Simulation summary

hexagonal ZrAuAl [P63/mmc, No. 194], -3% axial strain in the [11-20] direction / r²SCAN / cell volume per atom: 18 Å³/atom
cubic Mn4Rh4BiSb3 [P-43m, No. 215] / r²SCAN / cell volume per atom: 19 Å³/atom
zinc-blende magnesium selenide, under biaxial strain of +0.75% in the (111) plane / r²SCAN / cell volume per atom: 26 Å³/atom
orthorhombic Ca2NiAuIn4 [Amm2, No. 38] / MACE-MPA-0 (machine-learned potential) / cell volume per atom: 23 Å³/atom
tetragonal CuAl2Se4 [I-42m, No. 121] / AM05 / cell volume per atom: 23 Å³/atom
orthorhombic FrK3F4 [Cmmm, No. 65] / HSE06 / cell volume per atom: 22 Å³/atom
hexagonal aluminum monosulfide (AlS) [P63/mmc, No. 194] / optPBE-vdW / cell volume per atom: 23 Å³/atom
rhombohedral Ca2Ni3Sn [R-3m, No. 166] / r²SCAN / cell volume per atom: 18 Å³/atom
LiNbO3-type magnesium titanate, -1% axial strain in the [11-20] direction / rigid-ion Morse (force field) / cell volume per atom: 10 Å³/atom [measured: unstrained MgTiO3 (R-3): volume 10.25 Å³/atom (diffraction)]
CdSiN2 [I-42d], at 8 GPa / HSE06 / cell volume per atom: 11 Å³/atom
orthorhombic ZrNb2WP4 [Pmm2, No. 25] / PET-OMat-S (machine-learned potential) / cell volume per atom: 16 Å³/atom
CsNO3 [Pmmn] / SOGGA / cell volume per atom: 17 Å³/atom [measured: CsNO3 (P31): volume 18.00 Å³/atom (diffraction)]
monoclinic CuGaBr4 [C2, No. 5] / SevenNet-0 (machine-learned potential) (remark: doubtful: it relaxed to a cell whose proportions differ from the given one's by over 8%) / cell volume per atom: 33 Å³/atom
cubic BaSr3O4 [Pm-3m, No. 221], under biaxial strain of +2% in the (001) plane / LDA+SOC / cell volume per atom: 18 Å³/atom
Ag2InSnSb2 [R3m] / HSE06 / cell volume per atom: 26 Å³/atom
Ni6Zn2N [Fm-3m] / HISS / cell volume per atom: 10 Å³/atom
rhombohedral BaCu4P2 [R-3m, No. 166] / PBEsol / cell volume per atom: 16 Å³/atom
tetragonal MgBeGe2As4 [I-4, No. 82] / PBEsol / cell volume per atom: 22 Å³/atom
rhombohedral magnesium oxide (MgO) [R-3m, No. 166] / r²SCAN / cell volume per atom: 9 Å³/atom [measured: MgO (Fm-3m): volume 9.35 Å³/atom (300 K, diffraction)]
WMoTaC3 [P-6] / r²SCAN / cell volume per atom: 11 Å³/atom
rhombohedral ZnScS2 [R-3m, No. 166] / SCAN / cell volume per atom: 18 Å³/atom
trigonal HfZr2S2Se4 [P3m1, No. 156], under biaxial strain of +1.5% in the (0001) plane / HSE06+D3(BJ) / cell volume per atom: 23 Å³/atom
hexagonal HfMoC2 [P63/mmc, No. 194] / r2SCAN+SOC / cell volume per atom: 11 Å³/atom
monoclinic Al4PtNi [P2/m, No. 10] / PBEsol / cell volume per atom: 14 Å³/atom